Computed values

formula	symmetry	system	theory	remark	result	experiment
Pd2Si	P-62m	(10-10) surface, 22.4 Å film	PBE	doubtful: it includes the strain energy of another functional's geometry	surface energy 1.45 J/m2	-
RuCuAl4	P4/mmm	-	LDA	-	density of states within about 0.2 eV of the Fermi level 0.480 states/eV per atom	-
Br₆MgSn₂	P-31m	-	MACE-MPA-0 (machine-learned potential)	-	volume 32.9 Å³/atom	-
AgAs₂PtSr₂	P-6m2	-	PET-OMat-S (machine-learned potential)	-	shear modulus (Hill average) 26.56 GPa; Young's modulus (Hill average) 69.27 GPa; elastic constant C11 123.1 GPa; elastic constant C12 70.48 GPa; elastic constant C13 28.21 GPa; elastic constant C33 70.41 GPa	-
Fe₂H₂TiZr	Amm2	-	PBE	-	formation energy -0.20 eV/atom	-
alpha-PbO	P4/nmm	sheet, 3 layers	r2SCAN+rVV10	-	electron affinity 2.41 eV	-
TeSeO6	C2	sheet, 2 layers	r2SCAN+D3(BJ)	-	ionization potential 9.55 eV	-
CuPt-ordered AsIn₂Sb(11-20) slab	-	4.5 Å film	PBE	-	calculated band gap 1.33 eV	InAs0.50Sb0.50 (alloy, zinc blende, F-43m): band gap = 0.11 eV (film, 5 K, magneto-infrared transmission)
GeSb₂Te₄	-	freestanding sheet	r2SCAN	doubtful	electron affinity 4.15 eV	-
PSi	-	freestanding sheet	LDA	-	electron affinity 4.19 eV	-
MoSe₂	-	freestanding sheet	AM05	-	ionization potential 5.30 eV	-
Ga₄PSb₃	P-43m	neutral vacant Sb site, 32-atom cell	PBE	-	density of states within about 0.4 eV of the Fermi level 0.170 states/eV per atom	-
CdMgS₅Zn₃(11-20) slab	R3m	3.9 Å film	revPBE+D3(BJ)	doubtful: it includes the strain energy of another functional's geometry	surface energy 0.74 J/m2	-
Mg₃O₄Zn	P-43m	-	PBEsol	-	shear modulus (Hill average) 44.07 GPa; Young's modulus (Hill average) 118.3 GPa; energy of mixing from ZnO and MgO in the F-43m structure -9.494 meV/atom	-
hcp Ni(10-10) slab	P6₃/mmc	12.9 Å film	WC	doubtful: it includes the strain energy of another functional's geometry	surface energy 2.32 J/m2	Ni (Fm-3m): mean surface energy = 2.385 J/m² (high temperature, printed temperature unit doubtful)
S₈Sn₃Ti	R-3m	S-site Te (next to 2 Sn and 1 Ti), 1 in 16	HSE06	-	calculated widest gap near the Fermi level 0.805 eV; calculated gap between filled and empty levels 0.805 eV	-
Au3In	Pmmn	(100) surface, 4.7 Å film	PW91	-	density of states within about 0.2 eV of the Fermi level 0.373 states/eV per atom	-
Al₂As₅Ga₄Sb	Pm	Sb-site Bi, 1 in 4	r2SCAN	-	substitution energy 0.72 eV	-
CdZnSSe	P3m1	-	revPBE	doubtful: it includes the strain energy of another functional's geometry	formation energy -0.66 eV/atom	-
In₄S₂SeTe	Cm	-	PBE+D3(BJ)	-	electron effective mass 0.11 m_e	-
AgCrSe₂(11-20) slab	R3m	3.8 Å film	PBE	-	mean distance to the nearest neighbour 2.466 Å; distance between the film's outermost nuclei 2.443 Å; shortest distance between two atoms 2.403 Å	-
face-centered cubic Ru	-	neutral interstitial Ru, 27-atom cell	LDA	-	largest shift of a host atom 1.040 Å	-
TiVO4	Cmmm	(100) surface, 12.9 Å film	PBE	doubtful: it includes the strain energy of another functional's geometry	surface energy 0.21 J/m2	-
Ga2NAs	-	(11-20) film, about 7 Å thick (on the ordered crystal's own axes), with Sb for the outermost As	HSE06	-	calculated band gap 1.21 eV	-
Sn	-	(110)-oriented slab, about 12 Å thick, with Si for the outermost Sn	PBEsol	-	work function 4.91 eV	-
HfSnO4	P-3m1	N substituting for O (next to 3 Sn), 1 in 16	PBE0@PBE	-	calculated gap between filled and empty levels 3.059 eV; net spin moment of the cell 1 μB; largest spin moment on one atom 0.276 μB	-
NbSSe	Pm	freestanding sheet, 1 layer	PBE+D3(BJ)	-	density of states within about 0.2 eV of the Fermi level 0.779 states/eV per atom	-
GaS	R-3m	sheet, 3 layers	LDA	-	electron affinity 4.11 eV	-
O₈SnV₃	Immm	-	PBE	-	volume 10.7 Å³/atom	-
CaZrO3	P3m1	neutral Zr vacancy, under +2% of biaxial strain in the (0001) plane (on the ordered crystal's own axes), 30-atom cell, from the pure elements	LDA	-	formation energy 13.01 eV	-
EuGdO₂(11-20) slab	R3m	3.8 Å film	PBE	-	mean distance to the nearest neighbour 2.241 Å; distance between the film's outermost nuclei 2.133 Å; shortest distance between two atoms 2.194 Å	-
Mo₄S₇Se	P3m1	neutral vacant Se site, 48-atom cell	PBE+D3(BJ)	-	mean outward shift of the defect site's first shell of neighbours -0.047 Å; largest shift of a host atom 0.057 Å	-